V2AlB6 (space group P6/mmm)
functional: PBE
E_form: -0.49 eV/atom

AuSeBr (space group P2_1/c, No. 14)
functional: r2SCAN+D4
total magnetic moment per atom: 0.00 μB per atom

TlHg2AuO4 (space group I4/m), element: Au
functional: PBEsol+U+V
average linear-response Hubbard U: 6.00 eV
average intersite interaction V with the ligands from linear-response theory: 0.79 eV
d-projected weight at the valence-band maximum (VBM) within PBEsol+U+V: 7 %

Ba3Sr4O7 (space group Immm, No. 71)
functional: r2SCAN
volume per atom: 19.0 Å³ per atom

TlBa2PaO6 (space group P2_1/c, No. 14)
functional: HSE06
calculated band gap Eg: 3.97 eV

BaPd(OH)4 (space group I4cm)
functional: r2SCAN+rVV10
calculated band gap Eg: 2.34 eV

CeMgN2 (space group R-3m, No. 166)
functional: r2SCAN
ρ_calc: 5.86 g/cm3
E_hull (compound itself excluded from the hull): 41 meV/atom
E_coh per atom: 5.08 eV/atom

half-Heusler TaRuSb
functional: r2SCAN
ρ_calc: 11.51 g/cm3
E_hull (compound itself excluded from the hull): -150 meV/atom
E_coh per atom: 6.06 eV/atom

Cu2AuTaTe4 (space group P-42m, No. 111)
functional: r2SCAN+D3
calculated band gap Eg: 1.07 eV

CaCd2 (space group P6/mmm, No. 191)
functional: r2SCAN
ρ_calc: 5.66 g/cm3
E_coh per atom: 1.77 eV/atom
density of states at the Fermi level: 0.56 per eV per atom

GdFe4Zn2Al6 (space group Immm)
functional: r2SCAN
ρ_calc: 5.84 g/cm3
E_coh per atom: 3.93 eV/atom
density of states at the Fermi level: 0.452 per eV per atom

Tl3SrInTe3 (space group Fmm2, No. 42)
functional: HSE06
calculated minimum direct energy gap: 0.81 eV

calcite-type GaBO3 (space group R-3c)
functional: r2SCAN0
E_form: -2.41 eV/atom

BaAl2TiO6 (space group P1, No. 1)
functional: r2SCAN+U
ρ_calc: 3.92 g/cm3
E_hull (compound itself excluded from the hull): 139 meV/atom

PbC2O4 (space group P4_2/mnm, No. 136)
functional: r2SCAN+rVV10
total magnetic moment per atom: 0.00 μB per atom

AgAlBr4 (space group P-42c, No. 112)
functional: HSE06
calculated minimum direct energy gap: 4.56 eV

tetragonal SrHfO3
functional: PBE0
calculated band gap Eg: 6.49 eV
experimental value: SrHfO3 (cubic perovskite, Pm-3m): band gap = 6.1 eV

rhombohedral AgBiSe2 (space group R-3m, No. 166)
functional: r2SCAN+rVV10
energy required to release solid Se: 0.42 eV/atom
first-step mass loss due to Se release: 8.3 %

SrLu2O4 (space group Cmcm)
functional: PBEsol, quasi-harmonic to first order
average linear thermal expansion coefficient at 300 K (PBEsol): 9.4 ppm/K
average linear thermal expansion coefficient from 300 to 1000 K calculated with PBEsol: 10.5 ppm/K
average Grüneisen parameter at 300 K (PBEsol): 1.50
isochoric thermal pressure coefficient at 300 K calculated with the PBEsol functional: 3.76 MPa/K

TlGaSnSe4 (space group P2, No. 3)
functional: r2SCAN
ρ_calc: 5.44 g/cm3
E_hull (compound itself excluded from the hull): 50 meV/atom
E_coh per atom: 3.14 eV/atom
experimental value: TlGaSnSe4 (cubic, Pa-3): density = 5.77 g/cm³ (X-ray density)

Zr6Ta2Mo2C9 (space group R-3m, No. 166)
functional: r2SCAN
total magnetic moment per atom: 0.00 μB per atom

LiBH4 (space group P63mc)
functional: r2SCAN
E_form: -0.33 eV/atom
experimental value: LiBH4 (Pnma): formation enthalpy = -190.8 kJ/mol (298 K)

Ba2Hg (space group P4/mmm, No. 123)
functional: r2SCAN
volume per atom: 45.7 Å³ per atom
experimental value: Ba2Hg (I4/mmm): volume = 44.66 Å³/atom (diffraction)

MgTiNb2N4 (space group Pnnm)
functional: r2SCAN
total magnetic moment per atom: 0.00 μB per atom

KAg2AsSe4 (space group I-42m, No. 121)
functional: r2SCAN+rVV10
ρ_calc: 5.10 g/cm3
E_hull (compound itself excluded from the hull): 18 meV/atom
E_coh per atom: 3.04 eV/atom

CuGeTeO6 (space group C2, No. 5)
functional: r2SCAN
total magnetic moment per atom: 0.00 μB per atom

Li3Mg2ZnN3 (space group Imm2, No. 44), gap: HSE06, wavelength: 400, thickness: 500
functional: r2SCAN with independent particles and HSE06's gap
ε∞ (IPA): 4.64

BaAl3(HPO4)(PO4)(OH)6 (space group Cm, No. 8)
functional: r2SCAN+rVV10
total magnetic moment per atom: 0.00 μB per atom

spinel CdFe2O4 (space group Fd-3m, No. 227)
functional: r2SCAN+U
volume per atom: 11.9 Å³ per atom

Cr2O3(AsO4) (space group P2_1, No. 4)
functional: r2SCAN+U
volume increase of the Li-filled structure relative to the unfilled host: -4.9 %
average lithium insertion voltage: 3.85 V
average binding energy Eb of Li in the voids of the host lattice: 3.85 eV/atom
decomposition energy after filling with lithium (negative if stable): 65 meV/atom
average Li intercalation voltage: 3.85 V

LaCoO3 (space group Pm-3m, No. 221)
functional: r2SCAN+U
E_form: -2.51 eV/atom
experimental value: LaCoO3 (R-3c): formation enthalpy = -1232 kJ/mol (powder, 298.15 K, acid solution calorimetry)

SnAs2S (space group Pmn2_1, No. 31)
functional: r2SCAN+rVV10
volume per atom: 24.2 Å³ per atom